Calculated properties

Within DFT (PBEsol), ordered InP0.5As0.5 (P3m1, No. 156) (P3m1 site ordering, fraction of unlike pairs = 17%) is found to have an average volume per atom of 27 Å^3/atom.
Within DFT-LDA, ordered AlSe0.5S0.5 (P3m1, No. 156) (biaxial ε∥ = +0.8%, (0001) plane) is found to have an average volume per atom of 22 Å^3/atom.
In experiments on unstrained SrCl2 (Fm-3m), the volume is 28.23 Å³/atom (diffraction). fluorite-type SrCl2 (Fm-3m) (-1% biaxial strain in the (001) plane) was studied in r2SCAN+D3(BJ)-ATM, where its average volume per atom equals 28 Å^3/atom.
As measured, BiI (C2/m) has a volume of 39.31 Å³/atom (diffraction). α-BiI (C2/m) was studied in r2SCAN+D3(BJ), where its average volume per atom equals 41 Å^3/atom.
CdNiO2 (cadmium nickel oxide) (P3m1, No. 156) was studied in r2SCAN meta-GGA, where its average volume per atom equals 14 Å^3/atom.
In the lab, SiO2 (P1) shows a volume of 14.74 Å³/atom (diffraction). Within Tersoff (force field), silicon dioxide (P1, No. 1) is found to have an average volume per atom of 19 Å^3/atom.
CuPt-ordered GaP0.5As0.5 was studied in DFT-LDA, where its average volume per atom equals 21 Å^3/atom.
Within rigid-ion Morse (force field), calcium ferrite (Cmcm, No. 63) (under uniaxial strain of +2% in the [001] direction) is found to have an average volume per atom of 10 Å^3/atom.
Within DFT (PBEsol), PbSbS2Br (C2/m, No. 12) (under uniaxial strain of -1% in the [100] direction) is found to have an average volume per atom of 27 Å^3/atom.
Within SevenNet-l3i5 (machine-learned potential), Cu2NiPb (Fm-3m) is found to have an average volume per atom of 15 Å^3/atom.
lead indium tantalate (P4/mmm, No. 123) was studied in DFT-LDA, where its average volume per atom equals 13 Å^3/atom.
Within DFT (PBEsol), Sc3GaO6 (scandium gallium oxide) (R3, No. 146) (biaxial ε∥ = +3%, (11-20) plane) is found to have an average volume per atom of 11 Å^3/atom.
Within DFT (PBEsol), GeSb2SeTe3 (Imm2) is found to have an average volume per atom of 30 Å^3/atom.
When TiCu (P4/mmm) is measured, the volume is 14.08 Å³/atom (diffraction). TiCu intermetallic (R-3m, No. 166) was studied in DFT (PBE), where its average volume per atom equals 15 Å^3/atom.
In the lab, Al2O3 (C2/m) shows a volume of 9.37 Å³/atom (diffraction). Within PW91, theta-aluminium oxide is found to have an average volume per atom of 10 Å^3/atom.
Ga2AlN3 (gallium aluminum nitride) (Immm, No. 71) was studied in r2SCAN meta-GGA, where its average volume per atom equals 9 Å^3/atom.
Measurements on MoP (P-6m2) at ambient pressure find a volume of 14.35 Å³/atom (diffraction). Within rSCAN, molybdenum phosphide (P-6m2, No. 187) (under 5 GPa) is found to have an average volume per atom of 14 Å^3/atom.
When unstrained GaN (P63mc) is measured, the volume is 11.52 Å³/atom (diffraction). Within DFT (PBE), wurtzite gallium(III) nitride (biaxial ε∥ = +1.6%, (10-10) plane) is found to have an average volume per atom of 12 Å^3/atom.
Within DFT (PBEsol), Hg5Sb (R32) is found to have an average volume per atom of 24 Å^3/atom.
TiTaSi2 (titanium tantalum silicide) (P-6m2, No. 187) (under uniaxial strain of +1.2% in the [001] direction) was studied in DFT (PBEsol), where its average volume per atom equals 15 Å^3/atom.
In the lab, ScAlO3 (Pnma) at ambient pressure shows a volume of 9.30 Å³/atom (293 K, diffraction). Within MACE-MPA-0 (machine-learned potential), scandium aluminate (R3c, No. 161) (under 4 GPa) is found to have an average volume per atom of 10 Å^3/atom.
Within PBE+SOC, HfSiC2 (P63mc, No. 186) (biaxial ε∥ = +0.5%, (10-10) plane) is found to have an average volume per atom of 13 Å^3/atom.
MoNiP2 (molybdenum nickel phosphide) (P-3m1, No. 164) (biaxial ε∥ = -0.8%, (0001) plane) was studied in MACE-MPA-0 (machine-learned potential), where its average volume per atom equals 13 Å^3/atom.
ordered PbS0.5Te0.5 (P4/mmm, No. 123) was studied in rSCAN, where its average volume per atom equals 31 Å^3/atom.